Computed values

According to r2SCAN, Sn2Ba3 (P4/mbm, No. 127) (remark: the magnetic order is undecided) has a largest atomic moment of 0.08 μB, a magnetisation of 0.02 T and a size of the spin polarisation at Fermi level of 31 %. According to r2SCAN, ZnNi3 (P63/mmc, No. 194) has a largest atomic moment of 0.56 μB, a magnetisation of 0.40 T, a size of the spin polarisation at Fermi level of 61 % and a lead of parallel spins over the best other order of 24 meV per magnetic atom. According to r2SCAN, Pd5V3 (Pbam, No. 55) has a largest atomic moment of 2.02 μB, a magnetisation of 0.00 T and a size of the spin polarisation at Fermi level of 0.00 %. At the r2SCAN level, Fe2O3 (Ia-3) shows a largest atomic moment of 3.81 μB, a magnetisation of 0.00 T and a lead of parallel spins over the best other order of -214 meV per magnetic atom. Measurements on Fe2O3 (Ia-3) find an ordered moment of 3.65 μB (for Fe, 10 K, neutron powder diffraction). Measurements on Fe2O3 (γ) find a saturation magnetisation of 0.503 T. At the r2SCAN+U level, Ruddlesden-Popper Cr2Sr3O7 (remark: the magnetic order is undecided) shows a largest atomic moment of 1.65 μB and a magnetisation of 0.00 T. At the r2SCAN level, Ni5Co7 (Pmm2, No. 25) shows a largest atomic moment of 1.98 μB, a magnetisation of 1.49 T, a size of the spin polarisation at Fermi level of 72 % and a lead of parallel spins over the best other order of 52 meV per magnetic atom. At the r2SCAN level, SnMn (P6/mmm, No. 191) shows a largest atomic moment of 3.54 μB, a magnetisation of 0.00 T, a size of the spin polarisation at Fermi level of 0.00 % and a lead of parallel spins over the best other order of -45 meV per magnetic atom. According to PBEsol, Ba7RhTa16O48 (P-31m) (remark: the magnetic order is undecided) has a largest atomic moment of 2.21 μB, a magnetisation of 0.03 T and a lead of parallel spins over the best other order of 0.0 meV per magnetic atom. At the r2SCAN level, Fe2ErSi2 (I4/mmm, No. 139) (remark: 4f moments left out) shows a largest atomic moment of 2.58 μB, a magnetisation of 0.76 T, a size of the spin polarisation at Fermi level of 10 % and a lead of parallel spins over the best other order of 40 meV per magnetic atom. At the r2SCAN level, RuCo8Ge8Te7 (P1, No. 1) shows a largest atomic moment of 1.32 μB, a magnetisation of 0.00 T and a lead of parallel spins over the best other order of -2 meV per magnetic atom. According to r2SCAN, Nb5S8 (P312, No. 149) (remark: the magnetic order is undecided) has a largest atomic moment of 1.10 μB, a magnetisation of 0.02 T, a size of the spin polarisation at Fermi level of 26 % and a lead of parallel spins over the best other order of -6 meV per magnetic atom. According to r2SCAN, Ga12CrDy4 (Im-3m, No. 229) (remark: 4f moments left out; the magnetic order is undecided) has a largest atomic moment of 3.12 μB, a magnetisation of 0.12 T, a size of the spin polarisation at Fermi level of 11 % and a lead of parallel spins over the best other order of -4 meV per magnetic atom. According to r2SCAN, Zn3FeZr4 (Im-3m, No. 229) has a largest atomic moment of 2.24 μB, a magnetisation of 0.00 T, a size of the spin polarisation at Fermi level of 0.00 % and a lead of parallel spins over the best other order of -40 meV per magnetic atom. At the r2SCAN level, Ti7O13 (P-1, No. 2) (remark: the magnetic order is undecided) shows a largest atomic moment of 0.38 μB, a magnetisation of 0.06 T, a size of the spin polarisation at Fermi level of 90 % and a lead of parallel spins over the best other order of -1 meV per magnetic atom. According to r2SCAN+rVV10, V2Ba3O7 (I4/mmm, No. 139) (remark: the magnetic order is undecided) has a largest atomic moment of 0.83 μB, a magnetisation of 0.14 T and a lead of parallel spins over the best other order of 0.0 meV per magnetic atom. At the r2SCAN level, rhodium dioxide (P42/mnm, No. 136) (remark: the magnetic order is undecided) shows a largest atomic moment of 0.32 μB, a magnetisation of 0.26 T, a size of the spin polarisation at Fermi level of 21 % and a lead of parallel spins over the best other order of 0.0 meV per magnetic atom. At the r2SCAN+U level, Ti3VO8 (C222) (remark: the magnetic order is undecided) shows a largest atomic moment of 0.78 μB, a magnetisation of 0.08 T and a lead of parallel spins over the best other order of 0.0 meV per magnetic atom. According to r2SCAN+rVV10, Bi5HgSr8 (I-4, No. 82) has a largest atomic moment of 0.19 μB, a magnetisation of 0.02 T and a size of the spin polarisation at Fermi level of 100 %. According to r2SCAN+U+rVV10, NiGeO3 (R-3) has a largest atomic moment of 1.69 μB, a magnetisation of 0.00 T and a lead of parallel spins over the best other order of -3 meV per magnetic atom. At the r2SCAN level, TiZr3 (Pm-3m, No. 221) shows a largest atomic moment of 0.94 μB, a magnetisation of 0.00 T, a size of the spin polarisation at Fermi level of 0.00 % and a lead of parallel spins over the best other order of -19 meV per magnetic atom. At the r2SCAN level, SnNi15Fe4 (P4/mmm, No. 123) (remark: the magnetic order is undecided) shows a largest atomic moment of 3.21 μB, a magnetisation of 1.16 T, a size of the spin polarisation at Fermi level of 49 % and a lead of parallel spins over the best other order of 2 meV per magnetic atom. According to r2SCAN, IrMgO4 (P21/c, No. 14) has a largest atomic moment of 0.76 μB, a magnetisation of 0.00 T, a size of the spin polarisation at Fermi level of 0.00 % and a lead of parallel spins over the best other order of -73 meV per magnetic atom. At the r2SCAN+U level, Mn7Li16SiTe8O48 (R3, No. 146) shows a largest atomic moment of 2.62 μB, a magnetisation of 0.33 T and a lead of parallel spins over the best other order of 2 meV per magnetic atom. According to HSEsol, barium cobalt orthosilicate (P63, No. 173) (remark: the magnetic order is undecided) has a largest atomic moment of 2.48 μB, a magnetisation of 0.00 T and a lead of parallel spins over the best other order of -2 meV per magnetic atom. At the r2SCAN level, Ir3Ca2O8 (C2/m, No. 12) shows a largest atomic moment of 0.41 μB, a magnetisation of 0.00 T and a lead of parallel spins over the best other order of -30 meV per magnetic atom. At the r2SCAN level, Cr2Rh2C (R-3m) shows a largest atomic moment of 1.02 μB, a magnetisation of 0.00 T, a size of the spin polarisation at Fermi level of 0.00 % and a lead of parallel spins over the best other order of -38 meV per magnetic atom. According to r2SCAN+rVV10, TiCrBr6 (P-31c, No. 163) has a largest atomic moment of 2.87 μB, a magnetisation of 0.00 T and a lead of parallel spins over the best other order of -6 meV per magnetic atom. According to r2SCAN, Mn3Co4Ge (P4/mmm) has a largest atomic moment of 3.14 μB, a magnetisation of 1.65 T, a size of the spin polarisation at Fermi level of 92 % and a lead of parallel spins over the best other order of 42 meV per magnetic atom. At the r2SCAN level, AgOsGd2 (P4/mmm, No. 123) shows a largest atomic moment of 7.11 μB, a magnetisation of 1.88 T, a size of the spin polarisation at Fermi level of 21 % and a lead of parallel spins over the best other order of 7 meV per magnetic atom. According to r2SCAN, TiHoGe (P4/nmm, No. 129) (remark: 4f moments left out) has a largest atomic moment of 0.73 μB, a magnetisation of 0.09 T, a size of the spin polarisation at Fermi level of 32 % and a lead of parallel spins over the best other order of 5 meV per magnetic atom. Experiment gives TiHoGe (P4/nmm) an ordered moment of 10 μB (for Ho, 2 K, neutron powder diffraction). At the r2SCAN level, Pt4Ni3Ta (I4/mmm, No. 139) (remark: the magnetic order is undecided) shows a largest atomic moment of 0.83 μB, a magnetisation of 0.00 T, a size of the spin polarisation at Fermi level of 0.00 % and a lead of parallel spins over the best other order of -3 meV per magnetic atom. According to r2SCAN, Sc4Te2Se (R-3m, No. 166) (remark: the magnetic order is undecided) has a largest atomic moment of 0.31 μB, a magnetisation of 0.08 T, a size of the spin polarisation at Fermi level of 34 % and a lead of parallel spins over the best other order of 1 meV per magnetic atom.